| Formula | Symmetry | System | Method | Remark | Result | expt. |
|---|---|---|---|---|---|---|
| monoclinic ordered Hf0.25Zr0.75O2 | C2/c, monoclinic | - | GGA-PBE | - | formation energy from the elements -3.49 eV/atom | - |
| NiSBr | - | sheet | GGA-PBE | - | N(E) within ~0.2 eV of EF 0.686 states/eV per atom | - |
| rhombohedral ordered ZnZr0.5Ti0.5O3 | R-3, rhombohedral | R-3 configuration, 0% heteroatomic pairs | DFT-LDA | doubtful: it includes the strain energy of another functional's geometry | formation energy from the elements -2.74 eV/atom | - |
| NaI | Fm-3m | -0.5% biaxial strain in the (111) plane | GGA-PBE | - | electron band mass 0.28 m_0 | - |
| Sc3InN4 | C2/m | -1.5% biaxial strain in the (001) plane | revPBE | - | hole effective mass (harmonic mean over directions) 0.620 m_0 | - |
| trigonal ordered Sn0.125Si0.875C | P3m1, trigonal | - | PET-OMat-S (machine-learned potential) | - | elastic constant C44 118.1 GPa | - |
| Heusler SnNi2V | Fm-3m, cubic | - | GGA-PBEsol | - | atomic volume 13.3 Å3/atom | volume = 13.74 Å³/atom (diffraction) |
| monoclinic ordered Sn0.5Si0.5O2 | P21, monoclinic | 3 GPa | GGA-PBE | - | hole effective mass (harmonic mean over directions) 4.535 m_0 | - |
| Cu4InBi | P-6m2 | at 8 GPa | r²SCAN | - | N(E) within ~0.2 eV of EF 0.293 states/eV per atom | - |
| orthorhombic NiFeB2 | Amm2, orthorhombic | uniaxial strain ε = +1.5% along [100] | GGA-PBE | - | N(E) within ~0.2 eV of EF 0.404 states/eV per atom; Fermi-surface average of vF 3.343 10⁵ m/s; near-EF spin polarization 9.71 %; maximum atom-resolved spin moment 1.147 μB; ΔE vs. the undeformed cell 1.740 meV/atom; applied uniaxial stress (σ > 0 for tension) 4.406 GPa | - |
| InGa3Sb4 | Pmm2 | +1.8% shear strain between [001] and [100] | PET-OMAD-S (machine-learned potential) | - | ΔE vs. the undeformed cell 0.976 meV/atom; shear stress 0.578 GPa | - |
| TiN | - | - | GGA-PBE | - | atomic volume 9.6 Å3/atom | volume = 9.51 Å³/atom (diffraction) |
| monoclinic ordered In2S1.5Se1.5 | P2/m, monoclinic | - | vdW-DF | - | atomic volume 27.4 Å3/atom | - |
| rhombohedral PbSiAs2 | R3m, rhombohedral | - | PBE+D3(BJ) | - | volumetric mass density 5.641 g cm⁻³; average nearest-neighbour interatomic distance 2.458 angstrom; cell parameter a 3.882 angstrom; lattice parameter c 26.05 angstrom; mean Si-site bond distance (CN = 4) 2.429 angstrom | - |
| tetragonal NbVO4 | I-4m2, tetragonal | (001) plane strained biaxially by +1% | MACE-MPA-0 (machine-learned potential) | - | atomic volume 13.0 Å3/atom | - |
| LiScF4 | R-3m | - | rSCAN | - | formation energy from the elements -3.80 eV/atom | - |